First-principles data

- Li2CaPbCl6 (space group R3), +1.5% uniaxial strain along [0001]: PBEsol V/N 23.5 Å3/atom
- Pb2Hg3ZnS6 (space group P3m1): r2SCAN V/N 27.8 Å3/atom
- LaBi2 (space group Pnma): PBEsol V/N 30.8 Å3/atom
- MgAg2SnSe4 (space group I-42m), (110) biaxial strain, ε = -1.5%: PBEsol V/N 26.4 Å3/atom
- η-AuSn4 (space group Ccce): optB88-vdW V/N 27.8 Å3/atom; vs expt.: AuSn4 (Aea2): volume = 24.84 Å³/atom (diffraction)
- Kr (space group Fm-3m): r2SCAN+D3(BJ) V/N 46.3 Å3/atom
- Pb2CdSeTe2 (space group I4/mmm): PET-OMat-S (machine-learned potential) V/N 32.4 Å3/atom
- InAlGe2O7 (space group C2/m): MACE-MPA-0 (machine-learned potential) V/N 12.0 Å3/atom
- Mn2FeSn (space group P4/mmm): MACE-MPA-0 (machine-learned potential) V/N 14.5 Å3/atom
- Ag4SiGeS6 (space group Cm): r2SCAN V/N 21.8 Å3/atom
- ordered InP0.5As0.5 (space group P3m1): r2SCAN V/N 22.2 Å3/atom
- Pd6AuCu (space group P4/mmm), ε_[001] = +2.4%, uniaxial: MACE-MPA-0 (machine-learned potential) V/N 15.4 Å3/atom
- TaNiPt (space group C2/m), at 1.5 GPa: r2SCAN V/N 14.7 Å3/atom
- V3Mn5Co3Zn (space group P3m1): PBEsol V/N 11.3 Å3/atom
- Y4PdGa3 (space group Imm2): SevenNet-l3i5 (machine-learned potential) V/N 23.9 Å3/atom
- Zn2Sb2O7 (space group C2/m), ε_[001] = +2.4%, uniaxial: PET-OMat-S (machine-learned potential) V/N 15.2 Å3/atom
- Ga2Al3As4Sb (space group Imm2): r2SCAN V/N 24.0 Å3/atom
- Sc2Ti2ReAl3 (space group I-4m2): PBEsol V/N 16.6 Å3/atom
- Nb3VAs4Te4 (space group C2), at 4 GPa: SevenNet-l3i5 (machine-learned potential) V/N 20.1 Å3/atom
- C54 TiGe2, ε_[100] = +3%, uniaxial: HISS+SOC V/N 15.8 Å3/atom; vs expt.: unstrained TiGe2 (Fddd): volume = 15.97 Å³/atom (diffraction)
- La8Pt2Se2TeS3 (space group C2/m): HISS V/N 28.0 Å3/atom
- WTeO6 (space group P4/mmm): r2SCAN V/N 13.5 Å3/atom
- Sr3MoO6 (space group P21/c), at 6 GPa: PBEsol V/N 13.8 Å3/atom
- BaSrSe2O8 (space group P-3m1): r2SCAN V/N 18.7 Å3/atom
- BaSrZrTaO6 (space group P4/nmm): PBEsol V/N 13.8 Å3/atom
- B7NP6 (space group I-4m2), +1.5% biaxial strain in the (001) plane: SevenNet-0 (machine-learned potential) V/N 11.0 Å3/atom
- CdHg2ZnTe4 (space group I-4), (001) biaxial strain, ε = -1.6%: SevenNet-l3i5 (machine-learned potential) V/N 34.4 Å3/atom
- CdZnGe2As4 (space group I-4), ε_[001] = +1.6%, uniaxial: CHGNet 0.3.0 (machine-learned potential) V/N 25.2 Å3/atom
- Co4RhNiAl6 (space group Imm2), ε_[001] = -0.5%, uniaxial: PBEsol V/N 11.7 Å3/atom
- Y3PdNiCuSi3 (space group P-6): TM V/N 17.3 Å3/atom
- C6HBr2N3O6 (space group C2), at 3 GPa: rVV10 V/N 12.2 Å3/atom; vs expt.: C6HBr2N3O6 (C2) at ambient pressure: volume = 14.61 Å³/atom (296 K, diffraction)
- YCo2Si2 (space group I4/mmm), at 5 GPa: r2SCAN V/N 14.0 Å3/atom